First-principles data

At the r2SCAN meta-GGA level, TiMnCo₄Si₂ (R-3m) shows a net magnetic moment μ of 0.88 Bohr magnetons per atom.

According to DFT (PBE), Ag₂PbO₂ (C2/c) has an enthalpy of formation of -0.53 eV per atom.

According to r2SCAN+rVV10 fit to orders, SrMn2Bi2 (I4/mmm) (transition: Néel) has a MFA antiferromagnetic transition temperature T_N by energy-mapping analysis of 821 K, a θ_CW (fit to energies of magnetic configurations) of -1278 K, a magnon band width W_mag (fit to spin configurations) of 94 meV and a spin-wave speed c from a spin model fitted to the energies of magnetic orderings of 31.8 km s⁻¹.

At the PBE0 level, KSc(SO4)2 (R-3m) shows a volume per atom of 16.4 Å^3/atom.

At the r2SCAN+rVV10 level, NbON (Pmmn) shows an enthalpy of formation of -1.90 eV per atom.

According to r2SCAN meta-GGA, Ti₆Ru₂Os₇Ge₅ (R3m) has a mass density of 12.81 g/cm^3, an E_hull (compound itself excluded from the hull) of 83 meV/atom, a cohesive energy E_c of 6.34 eV per atom and an electronic density of states at the Fermi level N(E_F) of 0.15 per eV per atom.

According to r2SCAN+U, 6H-BaFeO₃ (P6₃/mmc) has a calculated energy band gap of 0.00 eV.

According to r2SCAN meta-GGA, LuGaO₃ (R3c) has a volume per atom of 11.2 Å^3/atom.

According to rev-vdW-DF2, MoSI (F-43m) has a volume per atom of 23.2 Å^3/atom.

At the r2SCAN+U level, calcite-type VBO₃ (R-3c) shows a transport spin polarization for the optimal current direction of 0.0 %, a maximum altermagnetic spin splitting of 0.00 eV, an average altermagnetic spin splitting of 0.000 eV and an energy of the lowest non-altermagnetic order relative to the lowest altermagnetic order of -21.8 meV per magnetic atom.

According to r2SCAN+rVV10, Li₄Ti₄NbVF₃₀ (I4₁/a) has a K_0 of 30 GPa.

According to r2SCAN+rVV10, Rb2TcCl6 (Fm-3m) has a calculated min. direct gap of 2.12 eV.

According to DFT (PBE), PrGa₂ (P6/mmm) (no spin) has an enthalpy of formation of -0.69 eV per atom. Experiment gives PrGa2 (P6/mmm) a formation enthalpy of -207.9 kJ/mol (high-temperature direct synthesis calorimetry).

According to r2SCAN+U, AgCoF5 (P-1) has an enthalpy of formation of -1.79 eV per atom.

According to G0W0 from r2SCAN, Hg4CdO5 (C2) (start: r²SCAN) has a G0W0-corrected r2SCAN minimum direct band gap of 2.28 eV and an E_g,dir − E_g (G0W0 on r2SCAN) of 0.03 eV.

At the DFT (PBE) level, Cs₂TiWN₄ (I-4) shows an enthalpy of formation of -0.81 eV per atom.

At the DFT (PBE) level, AgPaO3 (I41/amd) shows an enthalpy of formation of -2.44 eV per atom.

According to r2SCAN meta-GGA, Gd₄NH₄ (P-3m1) has an enthalpy of formation of -0.86 eV per atom.

At the DFT (PBE) level, CdI2-type VCl2 (P-3m1) shows a mass density of 2.72 g/cm^3, an E_hull (compound itself excluded from the hull) of -49 meV/atom and a cohesive energy E_c of 3.97 eV per atom. In experiments on VCl2 (P-3m1), the density is 3.09 g/cm³ (293 K) and the cohesive energy is 3.98 eV per atom (heats of formation).

According to r2SCAN+U, CsNiCl₃ (P6₃/mmc) has an enthalpy of formation of -1.60 eV per atom.

According to r2SCAN meta-GGA, Ta₂Fe₃Co₃ (P-4m2) has a largest local moment of 3.17 μ_B, a μ_0M_s of 1.39 T, an absolute value of the spin polarization at E_F of 46 % and an energy advantage of parallel spin alignment over the best alternative arrangement of 100 meV per magnetic atom.

At the PBEsol+DMFT at 600 K, paramagnetic level, TiSiSe3 (R-3) (double counting: following, kelvin: 600) shows a DMFT spectral gap in the paramagnetic state of 0.0 eV, a DMFT mass enhancement of 1.6, a linear specific-heat coefficient γ (DMFT, per f.u.) of 13.4 mJ/(mol K²), a largest long-lived local moment along one axis in paramagnetic DMFT of 0.5 μ_B and a maximum instantaneous local moment along a single axis (DMFT) of 1.54 μ_B.

According to r2SCAN meta-GGA, Li₇Sn (Im-3m) has a mass density of 1.85 g/cm^3, a cohesive energy E_c of 1.95 eV per atom and an electronic density of states at the Fermi level N(E_F) of 0.37 per eV per atom.

At the r2SCAN+rVV10 level, K₂Si₃Cl₁₄ (Pm) shows a mass density of 1.88 g/cm^3, an E_hull (compound itself excluded from the hull) of 48 meV/atom and a cohesive energy E_c of 3.44 eV per atom.